Computed values

We ran DFT (PBEsol) on ordered KCaAs0.25P0.75 in No. 107 and found that its E_mix (ref. KCaAs and KCaP, both P4/nmm) is 0.773 meV per atom and its directionally averaged hole effective mass (harmonic mean) is 1.188 m₀. When ordered ZnS0.5Se0.375Te0.125 in No. 25 is calculated with DD-RSH-CAM, the calculated max. energy gap near E_F is 2.303 eV and the calculated energy separation between the highest filled and lowest empty states is 2.303 eV. We ran r2SCAN+rVV10 on NiNbO4 in No. 109 and found that its max. atomic spin moment m_s is 0.962 μ_B. When a sheet of Zr2Se3Te in Cm (2 layers) is calculated with DFT (LDA) (remark: doubtful), the work function is 5.30 eV. When neutral Zn_La in La2AgZn4Ge3 in No. 115 (simulation box of 30 atoms) is calculated with DFT (PBEsol), the density of electronic states g(E) within roughly 0.4 eV on either side of the Fermi level is 0.292 states/eV per atom. When a (110) thin film of Hf2MnRh (with a thickness of about 9 Å) is calculated with DFT (PBEsol), the density of electronic states g(E) within roughly 0.2 eV on either side of the Fermi level is 0.814 states/eV per atom, the spin polarisation near the Fermi level is -46.29 % and the max. atomic spin moment m_s is 2.380 μ_B. We ran DFT (r2SCAN) on Hg_Al in Rh2CuAl in No. 123 (1 of 8 replaced) and found that its density of electronic states g(E) within roughly 0.4 eV on either side of the Fermi level is 0.840 states/eV per atom. We ran DFT (PBEsol) on Ta3TiRh4Cu16 in No. 215 and found that its density of electronic states g(E) within roughly 0.4 eV on either side of the Fermi level is 0.479 states/eV per atom and its E_mix (ref. TaRhCu4 and TiRhCu4, both F-43m) is -3.691 meV per atom. We ran r2SCAN+rVV10 on Mo2Br7Cl in Cm and found that its bulk modulus is 21 GPa. We ran PET-OMAD-S (machine-learned potential) on neutral V_S in LiTlSSe in No. 24 (relative to the pure elements, supercell of 32 atoms) and found that its formation enthalpy is 1.27 eV. We ran DFT (r2SCAN) on potassium hexafluoroosmate(V) (KOsF6) in No. 148 and found that its total magnetic moment per atom is 0.38 μB per atom. When a (100)-oriented surface of Pt4Cu3 in No. 139 (film thickness 6.8 Å) is calculated with TM, the calculated band gap is 0.00 eV. When the (110) surface of Sc5PtNi4 in P4/mmm (8.9 Å film) is calculated with DFT (r2SCAN), the surface energy per unit area is 1.39 J/m^2. When a (100)-oriented surface of Zr3N2 in No. 71 (film thickness 9.8 Å) is calculated with DFT (r2SCAN), the average nearest-neighbor distance is 2.192 Å, the extent of the slab's atomic coordinates along the surface normal is 8.197 Å and the minimum nearest-neighbour distance is 2.121 Å. We ran r2SCAN+D3(BJ) on neutral V_S in BaMgS2O8 in No. 148 (relative to the pure elements, supercell of 48 atoms) and found that its formation enthalpy is 14.07 eV. We ran DFT (PBEsol) on NpRh3 in No. 166 and found that its C13 is 173.2 GPa, its C33 is 341.9 GPa, its C44 is 77.25 GPa, its max. atomic spin moment m_s is 2.140 μ_B, its isotropic Poisson ratio (VRH) is 0.344 and its longitudinal sound velocity v_l (polycrystalline) is 4.790 km/s. When a (010)-oriented surface of TaCo in No. 63 (film thickness 4.1 Å) is calculated with DFT (PBEsol), the density of electronic states g(E) within roughly 0.2 eV on either side of the Fermi level is 1.441 states/eV per atom. When the (100) surface of Y2Sb in P4/nmm (8.8 Å film) is calculated with DFT (LDA), the work function is 3.49 eV. We ran EAM (force field) on Co2Ni5Pd in No. 6 and found that its G_VRH is 68.31 GPa, its Young's modulus E in the Hill approximation is 181.1 GPa, its maximum phonon frequency at Γ (simulation cell) is 309.5 cm^-1, its E_mix (ref. CoNi3 and CoPd3, both R-3m) is 31.52 meV per atom, its isotropic Poisson ratio (VRH) is 0.326 and its longitudinal sound velocity v_l (polycrystalline) is 5.330 km/s. When Ba_Sr (9-fold site) in orthorhombic strontium digermanide (1 of 8 replaced) is calculated with PET-OMAD-S (machine-learned potential), the ΔE_sub is 0.11 eV. We ran DFT (r2SCAN) on a (110)-oriented surface of RuPt in No. 129 (film thickness 5.7 Å) and found that its surface energy per unit area is 2.70 J/m^2. We ran HISS on Rb4HCl2Br in No. 10 and found that its calculated max. energy gap near E_F is 4.914 eV and its calculated energy separation between the highest filled and lowest empty states is 4.914 eV. We ran DFT (r2SCAN) on Hg_Al in Mo3Al2C in No. 213 (1 of 8 replaced) and found that its ΔE_sub is 1.12 eV. When a (010)-oriented surface of β-NaFeO2-type cadmium germanium nitride (film thickness 3.4 Å) is calculated with r2SCAN+SOC (remark: doubtful: it includes the strain energy of another functional's geometry), the surface energy per unit area is 1.45 J/m^2. We ran hybrid DFT (HSE06) on a (10-10)-oriented surface of strontium nickelate (SrNiO3) in No. 186 (film thickness 9.3 Å) and found that its calculated minimum vertical band gap is 3.407 eV. When the (110) surface of IrPt8 in I4/mmm (11.7 Å film) is calculated with HISS, the calculated band gap is 0.00 eV. We ran DFT (PBEsol) on a (110)-oriented surface of ordered HgSe0.5Te0.5 in No. 122 (film thickness 9.0 Å) and found that its ionization potential (IP) is 5.11 eV. When neutral Ag_In in Pd2Au3AgIn3 in No. 189 (relative to the pure elements, supercell of 27 atoms) is calculated with DFT (PBEsol), the formation enthalpy is 0.22 eV. When Ta4AlGe in No. 97 is calculated with DFT (r2SCAN), the unit-cell parameter a is 6.287 Å and the unit cell dimension c is 5.113 Å. When a (101)-oriented surface of tetragonal VIr (film thickness 17.4 Å) is calculated with DFT (LDA) (remark: doubtful: it includes the strain energy of another functional's geometry), the surface energy per unit area is 2.79 J/m^2. When undoped CuAlSe2 (I-42d) is measured, the band gap is 2.61 eV (diffuse reflectance). When Ir_Al in chalcopyrite copper aluminum diselenide (1 of 10 replaced) is calculated with HSEsol (remark: doubtful), the calculated max. energy gap near E_F is 0.382 eV and the calculated energy separation between the highest filled and lowest empty states is 0.382 eV. When a neutral In-on-Sc antisite in ScPd5In2 in I4/mmm (32-atom cell, from the pure elements) is calculated with rMS-RPBEl (remark: doubtful: it includes the strain energy of another functional's geometry), the formation enthalpy is 1.58 eV.